Ag3ScSb2S6 [R3] was studied in r2SCAN+rVV10, where its average volume per atom equals 24.9 Å³/atom. Within r2SCAN+rVV10, ordered In0.3Al0.7Sb [Cm] is found to have an average volume per atom of 30.7 Å³/atom. MgNiCu2Sb2 [I212121] was studied in r2SCAN+rVV10, where its average volume per atom equals 17.6 Å³/atom. BaLaMgAsO6 [F-43m] was studied in r²SCAN, where its average volume per atom equals 12.0 Å³/atom. Within r²SCAN, Ru5OsAl7 [I4mm] is found to have an average volume per atom of 13.4 Å³/atom. SrBi2O4 [C2/m] was studied in HSE, where its average volume per atom equals 20.2 Å³/atom. bismuth sulfide [R-3m] was studied in HSE06+D3, where its average volume per atom equals 24.8 Å³/atom. As measured, Bi2S3 (Pnma) has a volume of 25.11 Å³/atom (diffraction). Within r2SCAN+rVV10, RbZnAlF6 [Pnma] is found to have an average volume per atom of 13.2 Å³/atom. Within r²SCAN, Sc3Ir2Si3 [Cmcm] is found to have an average volume per atom of 16.7 Å³/atom. Within r²SCAN, Li2Ni2Ga3 [R-3m] is found to have an average volume per atom of 14.6 Å³/atom. Within GGA-PBEsol, Ta3AsS6 [P63/mcm] is found to have an average volume per atom of 18.4 Å³/atom. Within r2SCAN+rVV10, dicesium disulfide [Pbam] is found to have an average volume per atom of 33.7 Å³/atom. Measurements on Cs2S2 (Immm) find a volume of 43.97 Å³/atom (diffraction). Within r2SCAN+rVV10, wurtzite AlP [P63mc] is found to have an average volume per atom of 20.4 Å³/atom. CsBe2ScAl6V2O18 [R-3m] was studied in r²SCAN, where its average volume per atom equals 11.7 Å³/atom. FeCo6Ge3 [P21/m] was studied in r²SCAN, where its average volume per atom equals 11.7 Å³/atom. Within r2SCAN+rVV10, Ga7Te8Cl5 [P1] is found to have an average volume per atom of 33.6 Å³/atom.